Calculated properties

[hybrid DFT (HSE06)] LiCa2AgCl6 in R3: calculated smallest direct gap = 5.290 eV, hole mass (harmonic mean over directions) = 3.029 m_e
[DFT (r2SCAN)] WNb in Cmmm: density = 13.70 g/cm³, mean distance to the nearest neighbour = 2.790 Å, lattice constant a = 3.218 Å, lattice constant b = 4.559 Å, lattice constant c = 4.571 Å, shortest distance from W to another atom = 2.790 Å
[hybrid DFT (HSE06)] cadmium tin bromide CdSnBr6 in R-3, No. 148: calculated smallest direct gap = 1.972 eV
[DFT-PBEsol] Ge1 Ni2 Se4 in Fd-3m, No. 227: volume = 19.3 Å³ per atom
[rev-vdW-DF2] vanadium platinum sulfide VPtS4 in P2/m, No. 10: net moment = 0.17 μB per atom
[mBEEF] lanthanum nickel rhodium boride La2Ni4RhB4 in Fmmm, No. 69: density of states within about 0.4 eV of the Fermi level = 0.530 states/eV per atom
[SevenNet-0 (machine-learned potential)] W-Cr compound W4Cr3 in R-3m, No. 166: energy of formation = -0.04 eV per atom
[r2SCAN-L] strontium cobalt gallium oxide SrCoGaO6 in P-31c, No. 163: net moment = 0.44 μB per atom
[PET-OMAD-S+D3(BJ) (machine-learned potential)] C6H10INPbS2 in P-1: volume = 11.3 Å³ per atom
[DFT (r2SCAN)] magnesium lithium aluminum telluride Mg2LiAlTe4 in I-42m, No. 121: mean electron mass = 0.41 electron masses
[vdW-DF2] lutetium (Lu) in P63/mmc, No. 194 (remark: without LO-TO splitting): top optical phonon = 116 cm⁻¹
[PET-OMAD-S (machine-learned potential)] tungsten aluminum sulfide WAlS4 in Pmmm, No. 47 (remark: without LO-TO splitting): top optical phonon = 481 cm⁻¹
[DFT (r2SCAN)] Tl2ZnF4 in I4/mmm, +1% biaxial strain in the (001) plane: onset of strong absorption (10 per μm) = 4.328 eV, reflectance at 589 nm = 10.01 %, refractive index at 589 nm = 1.926, extinction coefficient at 589 nm = 0.000, refractive index at 193 nm = 1.863, extinction coefficient at 193 nm = 0.736
[PET-MAD-S 1.6 (machine-learned potential)] indium mercury telluride In4HgTe3 in P2/c, No. 13: energy of formation = -0.30 eV per atom
[r2SCAN+rVV10] Ba2 H1 O3 V1 in Immm, No. 71, P = 3 GPa: volume = 14.3 Å³ per atom
[PET-OMat-S (machine-learned potential)] nickel indium gallium nitride Ni6InGaN in P4/nmm, No. 129: bulk modulus = 169 GPa
[hybrid DFT (HSE06)] strontium calcium cobalt arsenide SrCaCo4As4 in I422, No. 97: density of states within about 0.2 eV of the Fermi level = 0.259 states/eV per atom
[DFT (r2SCAN)] Al2 Fe1 Ir2 Mn1 Nb2 in P-4m2, No. 115, -0.75% isotropic strain within the (001) plane: net moment = 0.12 μB per atom
[DFT (r2SCAN)] scandium iridium cobalt silicide ScIrCoSi in F-43m, No. 216: bulk modulus = 192 GPa
[EAM (force field)] Fe-Co-Al compound Fe3Co2Al3 in R3m, No. 160 (remark: without LO-TO splitting): top optical phonon = 320 cm⁻¹
[MACE-MPA-0 (machine-learned potential)] lithium lutetium oxide LiLuO2 in I41/amd, No. 141: volume = 11.8 Å³ per atom
[DFT-PBEsol] sodium scandium ruthenium oxide Na2ScRuO6 in P4/mmm, No. 123, P4/mmm ordering, 33% unlike pairs (remark: doubtful): volume = 12.2 Å³ per atom
[vdW-DF-cx] zirconium ruthenium silicide ZrRuSi in Pnma, No. 62: density of states within about 0.4 eV of the Fermi level = 0.530 states/eV per atom
[DFT (LDA)] LiRhSe2 in R-3m (remark: doubtful): mean electron mass = 0.31 electron masses
[EAM (force field)] Au-Ni compound AuNi4 in Immm, No. 71: lowest optical phonon at the zone centre (negative if imaginary) = 76.94 cm⁻¹
[SG4] Mg2YIn3 in Cmmm: volume = 23.0 Å³ per atom
[hybrid DFT (HSE06)] Nb2Mo2Cr6CoNi in P2/m: density of states within about 0.4 eV of the Fermi level = 0.721 states/eV per atom
[EV93] nickel pyrovanadate (Ni2V2O7) in C2/c, No. 15 (remark: not the ground state): net moment = 0.36 μB per atom
[AK13] Ga2SeS in P2/m, -1% uniaxial strain along [010]: mean electron mass = 0.49 electron masses
[r2SCAN+D3(BJ)] C4H12F4O2Se2Sn2 in P-1, No. 2, P = 1 GPa: calculated smallest direct gap = 4.153 eV
[DFT (r2SCAN)] Mo3Al2C in P4132, +1.6% uniaxial strain along [111]: calculated band gap = 0.00 eV [observed: unstrained Mo3Al2C (P4132): band gap = 0 eV (a metal, no gap)]
[SevenNet-0 (machine-learned potential)] CSe2 in P-3m1 (remark: doubtful: it includes the strain energy of another functional's geometry): energy relative to the P42/mnm structure = 552.3 meV/atom